Calculations on lutetium yttrium aluminum oxide (LuYAl2O6) (R32) with AM05 yield a computed Eg of 5.21 eV. With HSE06, we obtain for 2H-tin disulfide (P-3m1) a computed Eg of 1.89 eV. When SnS2 (P-3m1) is measured, the band gap is 2.28 eV (single crystal, 300 K, indirect, XPS and IPES). Calculations on SnGeSi2O8 (Cmm2) (-3% biaxial strain in the (001) plane) with GW (G₀W₀@PBE) yield a computed Eg of 5.24 eV. Calculations on rock-salt zinc oxide (+3% biaxial strain in the (001) plane) with GW (G₀W₀@PBE) yield a computed Eg of 1.70 eV. When unstrained ZnO (phase not stated) is measured, the band gap is 3.35 eV (bulk literature value). With PBE0@PBE, we obtain for magnesium lead oxide (MgPbO3) (R3c) a computed Eg of 2.42 eV. Calculations on HfGeSi2O8 (Imm2) (at 5 GPa) with HSE06@PBE yield a computed Eg of 4.76 eV. With PBEsol, we obtain for scandium aluminate (ScAlO3) (R-3c) (at 2 GPa) a computed Eg of 3.97 eV. With optB88-vdW, we obtain for Hf2Cu (Fd-3m) a computed Eg of 0.00 eV. With rSCAN, we obtain for rock-salt zirconium nitride (Fm-3m) (+2.4% biaxial strain in the (001) plane, other dimensions held) a computed Eg of 0.00 eV. When unstrained ZrN (NaCl type, Fm-3m) is measured, the band gap is 0 eV (a metal, no gap). Calculations on Al8Se5S3 (P3m1) (on the lattice of Ga8Se5S3) with HSE06@PBE yield a computed Eg of 1.74 eV. With PW91, we obtain for La4N2S3 (Pnnm) a computed Eg of 1.18 eV. With r2SCAN, we obtain for hafnium zirconium oxide (Hf3ZrO8) (P-42m) a computed Eg of 5.01 eV. Calculations on CuAu-ordered GaAlN2 with HSE06@PBE yield a computed Eg of 4.37 eV. With optB86b-vdW, we obtain for Ga5BAs6 (P3m1) (+1.5% biaxial strain in the (10-10) plane) a computed Eg of 0.00 eV. Calculations on cobalt palladium silicide (Co2Pd3Si10) (I4/mmm) (+1.6% biaxial strain in the (001) plane, other dimensions held) with r2SCAN yield a computed Eg of 0.00 eV. With PBEsol, we obtain for Ge7Si9 (Pm) (-2.4% biaxial strain in the (010) plane) (remark: doubtful: the gap is so narrow that the bands may be crossed or inverted) a computed Eg of 0.02 eV. With GW (G₀W₀@PBE), we obtain for scandium indium gallium oxide (Sc2InGaO6) (R3) a computed Eg of 4.46 eV. Calculations on montroydite (HgO) (Pnma) with HSE06@PBE yield a computed Eg of 2.18 eV. As measured, it has a band gap of 2.2 eV. With HSE06@PBE, we obtain for indium aluminum nitride (InAlN2) (P3m1) (+2% uniaxial strain along [0001]) a computed Eg of 1.73 eV. In experiments on Al0.5In0.5N (alloy, wurtzite, P63mc), the optical gap is 2.56 eV (film, sputtered on sapphire, degenerate n-type 10^20-10^21 cm-3, Burstein-Moss shifted). Calculations on GeSi3 (Cmcm) with PBEsol yield a computed Eg of 0.36 eV. Calculations on a sheet of InSbSeTe2 with PBE yield a computed Eg of 0.58 eV. Calculations on ZnCdSSe (Cm) with SCAN yield a computed Eg of 1.40 eV. Experiment gives Cd0.5Zn0.5S0.5Se0.5 (wurtzite, P63mc) a band gap of 2.43 eV (film, 300 K, optical transmission). Calculations on a freestanding sheet of Nb4S3O5 with PBEsol yield a computed Eg of 0.00 eV. With PBEsol, we obtain for BiSbSe4 (Cmmm) (on the lattice of BiVSe4) a computed Eg of 0.00 eV. Calculations on a freestanding sheet of ReMoS2Se2 (+1.6% biaxial strain in its plane) with revPBE yield a computed Eg of 0.00 eV. Calculations on platinum silver hydride (PtAg2H2) (Immm) with revTPSS yield a computed Eg of 0.00 eV. With GW (G₀W₀@PBE), we obtain for zinc-blende AlAs (F-43m) (+2.25% biaxial strain in the (001) plane) a computed Eg of 1.81 eV. Experimentally, unstrained AlAs (F-43m) has a band gap of 2.23 eV. Calculations on manganese silicon nitride (MnSiN2) (Pna2_1) (+4.5% shear strain between [100] and [001]) with PBE yield a computed Eg of 1.51 eV. Experiment gives unstrained MnSiN2 (Pna21) a band gap of 3.5 eV (powder, diffuse reflectance). Calculations on Ge3Si3N8 (R3) (+1.5% uniaxial strain along [0001]) with HSE06@PBE yield a computed Eg of 4.43 eV. With GW (G₀W₀@PBE), we obtain for CaMg2Bi2 (P-3m1) a computed Eg of 1.09 eV. With PBE, we obtain for tungsten disulfide (WS2) (P4_2/mnm) a computed Eg of 0.00 eV. When WS2 (layer-type, P63/mmc) is measured, the band gap is 1.35 eV. Calculations on MoZrSe4 (P-6m2) (+1% biaxial strain in the (0001) plane) with LDA yield a computed Eg of 0.00 eV.